How well do first-principles methods describe C3H3N3S3 (P-1)?

Volume: calculated: r2SCAN+D3(BJ) 13.38 Å³/atom; rVV10 13.36 Å³/atom; HSE06+D3(BJ) 13.35 Å³/atom; r2SCAN+rVV10 13.25 Å³/atom; DFT (LDA) 11.97 Å³/atom | lab: 13.54 Å³/atom (173 K, diffraction)